Simulation summary

[r²SCAN] carbon dioxide (CO₂) in P6₂22, #180, at 12 GPa (remark: doubtful): electron effective mass m* = 0.76 m_0
[PBE] AsGaMo in I4mm, #107, +1.6% biaxial strain in the (110) plane, other dimensions held: density of electronic states g(E) within roughly 0.2 eV on either side of the Fermi level = 0.234 states/eV per atom, Fermi-surface average of vF = 3.529 10⁵ m/s
[MACE-MPA-0 (machine-learned potential)] titanium(IV) oxide (TiO₂) in P3₁21, #152 (remark: without LO-TO splitting): highest-frequency Γ mode without LO–TO splitting = 922 1/cm; vs experimental value: TiO2 (rutile, P42/mnm): highest zone-centre phonon = 24.78 THz (B2g mode, Raman scattering)
[PBEsol] face-centered cubic palladium: average volume per atom = 14.6 Å³ per atom; vs experimental value: volume = 14.75 Å³/atom (diffraction)
[PET-MAD-S 1.6 (machine-learned potential)] Cu₅IrTi₃W in Amm2, #38, at 6 GPa: average volume per atom = 13.2 Å³ per atom
[HSEsol] copper indium selenide (CuInSe₂), 2D slab, on the lattice of CuInTe2: computed lowest direct bandgap = 1.734 eV
[r²SCAN] hexagonal ReB2 in P63/mmc, +2% uniaxial strain along [1-100] (remark: without LO-TO splitting): highest-frequency Γ mode without LO–TO splitting = 793 1/cm
[PBE] PbSrHfSnO6 in Pmmm, at 6 GPa: computed lowest direct bandgap = 3.504 eV
[LDA] epsilon-iron monosilicide in P2₁3, #198, +2% biaxial strain in the (111) plane, other dimensions held: total energy per atom referenced to zero strain = 15.07 meV atom⁻¹, mean biaxial stress (tension positive) = 10.95 GPa
[SevenNet-0 (machine-learned potential)] KSbO2 in C2/c (remark: doubtful: it relaxed to a cell whose proportions differ from the given one's by over 8%): average volume per atom = 20.3 Å³ per atom
[PBE] Al₁₆Co₆NiSc₆ in Fm3̄m, #225: unit-cell parameter a = 12.07 Å
[GLLB-SC] CdTe₆Zn₅ in C222, #21: electron effective mass m* = 0.08 m_0
[revPBE] SrCaPt3O8 in R3m (remark: doubtful: it includes the strain energy of another functional's geometry): E_f = -1.36 eV atom⁻¹
[PBE] CsKClI in R3m: lowest zone-center optical phonon frequency (negative if imaginary) = 48.49 1/cm, direction-averaged optical dielectric constant = 2.598, direction-averaged n(0) = 1.612, ne − no = 0.000
[PET-MAD-S 1.6+D3(BJ) (machine-learned potential)] wurtzite boron nitride: lowest zone-center optical phonon frequency (negative if imaginary) = 463.6 1/cm
[PBEsol] Ac₄Ge₂HgLi in R3̄m, #166, +3% uniaxial strain along [0001]: density of electronic states g(E) within roughly 0.2 eV on either side of the Fermi level = 0.914 states/eV per atom, total energy per atom referenced to zero strain = 3.953 meV atom⁻¹, uniaxial tensile stress (negative in compression) = 1.397 GPa